First-principles data

Within PBEsol, L10 NiFe [P4/mmm, #123] is found to have a magnetic moment of 1.60 μ_B/atom. When NiFe (alloy, Fm-3m) is measured, the saturation moment per atom is 1.64 μB (magnetic induction).
Within PBEsol, VMn2Sn [Fm-3m] (remark: doubtful) is found to have a magnetic moment of 0.24 μ_B/atom.
Within PBE, L12 Ni3Fe is found to have a magnetic moment of 1.20 μ_B/atom. In experiments on it, the saturation moment per atom is 1.2 μB (Cu3Au type, 0 K, ordered state).
ordered Ta0.75Nb0.25Co2 [R3m, #160] (+3% biaxial strain in the (0001) plane, other dimensions held) was studied in PBE, where its magnetic moment equals 0.27 μ_B/atom.
Within LDA, MgMn6Sn6 [P6/mmm, #191] (spins ferromagnetic) is found to have a magnetic moment of 1.02 μ_B/atom.
Within rVV10, Ti3Cr2N5 [C2/m, #12] (-0.8% biaxial strain in the (010) plane) is found to have a magnetic moment of 0.37 μ_B/atom.
Within r2SCAN, ScVBr6 [P-31m] (on the lattice of ScVCl6) is found to have a magnetic moment of 0.25 μ_B/atom.
NbMn2Al [Fm-3m, #225] (+0.5% biaxial strain in the (001) plane) was studied in PBE, where its magnetic moment equals 0.50 μ_B/atom.
Ta3Ti3C4 [P3m1, #156] was studied in r2SCAN, where its magnetic moment equals 0.20 μ_B/atom.
Within PBE+U, In2CrMnO6 [P2_1/c, #14] is found to have a magnetic moment of 0.70 μ_B/atom.
Within PBE+D3(BJ), WMo2VSe8 [P-6m2, #187] (+1% biaxial strain in the (0001) plane) is found to have a magnetic moment of 0.07 μ_B/atom.
Within PBE, Ba2FeNbO6 [P4/mmm] (+1.5% biaxial strain in the (001) plane, other dimensions held) is found to have a magnetic moment of 0.43 μ_B/atom.